Simulation summary

Crystal & Symmetry & System & measured & Functional & Remark & Calculated band gap [eV] \\
\hline
BaSrZrSnO6 & F-43m, No. 216 & +2.4% equibiaxial strain in (001), other strain components zero & - & HSE06@PBE & - & 5.56 \\
Cs3YBr6 & Fm-3m, No. 225 & under an applied pressure of 3 GPa & - & DFT-PBEsol & - & 4.34 \\
AlBNP & P-6m2, No. 187 & under an applied pressure of 2 GPa & - & HSE06@PBE & - & 1.21 \\
ScBN2 & P-62m, No. 189 & at the lattice parameters of AlBN2 & - & rev-vdW-DF2 & doubtful: the gap is so narrow that the bands may be crossed or inverted & 0.08 \\
Pb2ZrHfO6 & P4mm, No. 99 & - & - & DFT-PBE & - & 2.25 \\
GeSiO4 & Cmmm, No. 65 & - & - & PBE+SOC & - & 3.08 \\
NaYS2 & R-3m, No. 166 & - & NaYS2 (R-3m): band gap = 4.01 eV (doped, band edge in photoluminescence excitation) & HSE06@PBE & - & 3.33 \\
Ti3Pt3Ge2Si & P3m1 & +1% biaxial strain in the (0001) plane & - & GLLB-SC & - & 1.32 \\
Sc2AlN3 & Immm, No. 71 & - & - & GW (G0W0 from PBE) & - & 1.54 \\
AlN & F-43m & on the lattice of GaN & unstrained AlN (zincblende, F-43m): band gap = 5.34 eV & DFT-HSE06 & - & 4.48 \\
Pb2HfTiO6 & I4/m, No. 87 & +0.8% equibiaxial strain in (001) & - & GLLB-SC & - & 3.87 \\
Ni6SbSe2 & I4mm, No. 107 & at the lattice parameters of Ni6SbTe2 & - & DFT-PBE & - & 0.00 \\
PtSTe & Cm & -1.5% uniaxial strain along [010] & - & DFT-PBEsol & - & 0.00 \\
Ta4Ru2C3N3 & P-62m, No. 189 & +3% equibiaxial strain in (10-10) & - & DFT-PBE & - & 0.00 \\
W2MoO9 & P-3m1 & +3% uniaxial strain along [0001] & - & HSE06@PBE & - & 1.90 \\
LiAgIn2Se4 & I-4, No. 82 & - & - & HSE06@PBE & - & 1.69 \\